Simulation summary

We ran the learned potential PET-MAD, at its own relaxed structure and not DFT's on Ba3O9Sc4 (I4/mmm) and found that its MLIP-relaxed volume is 15.34 A^3/atom, its MLFF-predicted E_form after MLFF relaxation is -3.511 eV atom⁻¹ and its ML-potential decomposition energy (negative if stable, all structures relaxed with the same potential) is 34 meV atom⁻¹.
Measurements on LiFeO2 (cubic, Fm-3m) find a density of 4.368 g/cm³ (single crystal). We ran r²SCAN+U on LiFeO2 (P4/mmm) and found that its theoretical density is 4.57 g cm⁻³ and its decomposition energy (negative if stable) is 74 meV atom⁻¹.
As measured, Li3O4Ta (C2/c) has a smallest direct gap of 4.85 eV (diffuse reflectance). When β-Li3O4Ta is calculated with DD-r²SCANH with spin-orbit coupling, the computed band gap is 7.66 eV.
When F5Fe3O2 (C2221) is calculated with r²SCAN+U, the enthalpy of formation is -2.28 eV atom⁻¹.
Measurements on CaCd2P2 (P-3m1) find a density of 4.87 g/cm³ (CaAl2Si2 type, X-ray density, X-ray diffraction). When CaCd2P2 (P-3m1) is calculated with r²SCAN+rVV10, the theoretical density is 4.91 g cm⁻³, the decomposition energy (negative if stable) is -111 meV atom⁻¹ and the cohesive energy of the solid is 3.11 eV atom⁻¹.
When AgAlHg2S4 (I-4) is calculated with r²SCAN+rVV10, the theoretical density is 5.95 g cm⁻³ and the cohesive energy of the solid is 3.13 eV atom⁻¹.
When CuOTl (I-4) is calculated with r²SCAN+rVV10, the shear modulus μ is 12 GPa and the tensile modulus is 32 GPa.
We ran r²SCAN on AgNaO6Ta2 (R-3) and found that its enthalpy of formation is -2.54 eV atom⁻¹.